Task: estimate the r2SCAN meta-GGA result for ZrSn₂O₆ in P4₂/mnm.
Answer: cell volume per atom 12.4 Å³/atom

Task: estimate the r²SCAN+rVV10 result for yttrium oxyselenide (Y₂O₂Se) in P-3m1.
Answer: cell volume per atom 17.1 Å³/atom

Q: What does r2SCAN meta-GGA give for Hg₁₂Ga in Im-3?
A: The cell volume per atom is 25.9 Å³/atom.

Task: estimate the r2SCAN meta-GGA result for Ir3Zn in Imm2.
Answer: cell volume per atom 14.0 Å³/atom

Q: What does r²SCAN+U give for 3R-CuRhO₂?
A: The cell volume per atom is 11.7 Å³/atom.
As measured, it has a volume of 11.71 Å³/atom (diffraction).

Task: estimate the r2SCAN meta-GGA result for Co₆Si₂B in P-62m.
Answer: cell volume per atom 10.0 Å³/atom

Q: What does r²SCANh give for WMo₂O₈ in P-3m1?
A: The cell volume per atom is 15.6 Å³/atom.

Task: estimate the r2SCAN meta-GGA result for CaSiTeO₆ in P312.
Answer: cell volume per atom 11.8 Å³/atom

Q: What does r2SCAN meta-GGA give for OsSn in P2₁3?
A: The cell volume per atom is 17.4 Å³/atom.

Q: What does r2SCAN meta-GGA give for BaPtBi in P-6m2?
A: The cell volume per atom is 31.4 Å³/atom.

Task: estimate the HSE06 hybrid DFT result for calcium orthovanadate (Ca₃V₂O₈) in Cmce.
Answer: cell volume per atom 14.0 Å³/atom

Q: What does r²SCAN+rVV10 give for KLiS in P6₃/mmc?
A: The cell volume per atom is 22.4 Å³/atom.

Q: What does r²SCAN+rVV10 give for CoTa3S6 in P6322?
A: The cell volume per atom is 17.1 Å³/atom.

Q: What does r2SCAN meta-GGA give for CsNaGa₂H₈ in R-3?
A: The cell volume per atom is 16.7 Å³/atom.

Q: What does r²SCAN+rVV10 give for Sr₂Au₉Zn₃ in C222?
A: The cell volume per atom is 19.0 Å³/atom.

Q: What does r²SCAN+rVV10 give for CaMgZnP₂ in P3m1?
A: The cell volume per atom is 20.0 Å³/atom.

Task: estimate the r²SCAN+U result for Ba₂MgTiO₅ in Ima2.
Answer: cell volume per atom 15.0 Å³/atom

Task: estimate the r²SCAN+rVV10 result for Nb3C2 in Fddd.
Answer: cell volume per atom 13.0 Å³/atom

Q: What does HSE06 hybrid DFT give for Cu₂GaAlSe₂S₂ in C2?
A: The cell volume per atom is 20.4 Å³/atom.

Q: What does r2SCAN meta-GGA give for Heusler Co₂ZrAl?
A: The cell volume per atom is 14.1 Å³/atom.

Task: estimate the r²SCAN+rVV10 result for PaSc in P-6m2.
Answer: cell volume per atom 23.8 Å³/atom

Task: estimate the r²SCAN+rVV10 result for InSbTe₂ in R3m.
Answer: cell volume per atom 32.7 Å³/atom

Q: What does r²SCAN+rVV10 give for Li₃YBi₂ in P-3m1?
A: The cell volume per atom is 22.4 Å³/atom.

Task: estimate the r2SCAN meta-GGA result for MgNiGa₄ in Cmcm.
Answer: cell volume per atom 16.1 Å³/atom

Task: estimate the r2SCAN meta-GGA result for MoFeSi in Pnma.
Answer: cell volume per atom 13.1 Å³/atom

Task: estimate the r2SCAN meta-GGA result for LuFe2ScO6 in P3.
Answer: cell volume per atom 11.5 Å³/atom

Task: estimate the r²SCAN+rVV10 result for Dy₃TlS in Pnma.
Answer: cell volume per atom 25.5 Å³/atom

Task: estimate the DFT (PBEsol) result for ScTi3N4 in R-3m.
Answer: cell volume per atom 9.7 Å³/atom

Task: estimate the r²SCAN+U result for Cu₁₁V₆O₂₆ in P-1.
Answer: cell volume per atom 11.4 Å³/atom
When it is measured, the volume is 11.49 Å³/atom (diffraction).

Task: estimate the r2SCAN meta-GGA result for MgAg₃In₃ in R3m.
Answer: cell volume per atom 21.2 Å³/atom

Task: estimate the HSE06 hybrid DFT result for Bi2ZnB2O7 in Pba2.
Answer: cell volume per atom 12.2 Å³/atom
In the lab, it shows a volume of 12.13 Å³/atom (293 K, diffraction).

Task: estimate the r2SCAN meta-GGA result for Ta₇Fe₆ in R-3m.
Answer: cell volume per atom 14.8 Å³/atom